When A15 V3Ga in Pm-3n (+2.25% uniaxial strain along [001], other dimensions held) is calculated with GGA-PBE, the electronic DOS in a window of about ±0.2 eV centered on the Fermi energy is 1.896 states/eV per atom, the E_strained − E_unstrained is 4.906 meV per atom and the stress along the uniaxial loading direction (positive for tension) is 4.724 GPa.

We ran GGA-PBE on rock-salt HfC and found that its electronic DOS in a window of about ±0.2 eV centered on the Fermi energy is 0.139 states/eV per atom.

When PdPtSi in F-43m, No. 216 is calculated with r²SCAN, the electronic DOS in a window of about ±0.2 eV centered on the Fermi energy is 0.441 states/eV per atom and the average Fermi velocity is 6.802 10⁵ m/s.

When ordered MnS0.5Se0.5 in P4mm, No. 99 is calculated with PBE+D3(BJ), the electronic DOS in a window of about ±0.2 eV centered on the Fermi energy is 0.547 states/eV per atom, the average Fermi velocity is 2.823 10⁵ m/s, the spin polarization near E_F is 4.25 % and the maximum local spin moment is 1.457 μ_B.

When NiPdGe2 in Pmn21, No. 31 (-0.75% (001) biaxial strain) is calculated with GGA-PBEsol, the electronic DOS in a window of about ±0.2 eV centered on the Fermi energy is 0.274 states/eV per atom, the E_strained − E_unstrained is 1.215 meV per atom and the average in-plane stress (tensile positive) is -1.677 GPa.

When MoNbS3 in P21/m, No. 11 ([001]–[010] shear strain: +1.5%) is calculated with r²SCAN, the electronic DOS in a window of about ±0.2 eV centered on the Fermi energy is 0.325 states/eV per atom, the E_strained − E_unstrained is 0.720 meV per atom and the τ is 0.878 GPa.

We ran LDA (VWN) on a 2D form of SnTiSe4 (biaxial strain ε_∥ = -1%) and found that its electronic DOS in a window of about ±0.2 eV centered on the Fermi energy is 0.209 states/eV per atom.

We ran GGA-PBE on ordered Zr0.25Ti0.75Si in Pm, No. 6 ([001]–[010] shear strain: +1.5%) and found that its electronic DOS in a window of about ±0.2 eV centered on the Fermi energy is 0.315 states/eV per atom, its E_strained − E_unstrained is 1.527 meV per atom and its τ is 2.147 GPa.

We ran TPSS on WC-type NbN in P-6m2, No. 187 (uniaxial strain ∥ [0001]: -1%) and found that its electronic DOS in a window of about ±0.2 eV centered on the Fermi energy is 0.113 states/eV per atom.

When Fe in Fm-3m, No. 225 is calculated with GGA-PBEsol (remark: doubtful), the electronic DOS in a window of about ±0.2 eV centered on the Fermi energy is 1.631 states/eV per atom, the average Fermi velocity is 3.748 10⁵ m/s, the isotropic shear modulus μ (Hill approximation) is 189.5 GPa, the Young's modulus (Voigt–Reuss–Hill average) is 474.8 GPa, the elastic stiffness c11 is 472.0 GPa and the elastic stiffness c12 is 243.7 GPa. Experiment gives Fe (Im-3m) a shear modulus of 81.4 GPa (polycrystal, 293 K, soft). Experiment gives Fe (α, Im-3m) a Young's modulus of 210 GPa (293 K).

When B2 NiAl in Pm-3m is calculated with GGA-PBE, the electronic DOS in a window of about ±0.2 eV centered on the Fermi energy is 0.428 states/eV per atom, the average Fermi velocity is 7.200 10⁵ m/s, the isotropic shear modulus μ (Hill approximation) is 70.58 GPa, the Young's modulus (Voigt–Reuss–Hill average) is 184.6 GPa, the elastic stiffness c11 is 203.6 GPa and the elastic stiffness c12 is 138.7 GPa. In experiments on it, the shear modulus is 71.5 GPa (polycrystal, 295 K), the Young's modulus is 190 GPa, the C11 is 212 GPa and the C12 is 143.2 GPa (single crystal).

When VTi in P-6m2, No. 187 is calculated with MS2, the electronic DOS in a window of about ±0.2 eV centered on the Fermi energy is 1.636 states/eV per atom and the average Fermi velocity is 2.552 10⁵ m/s.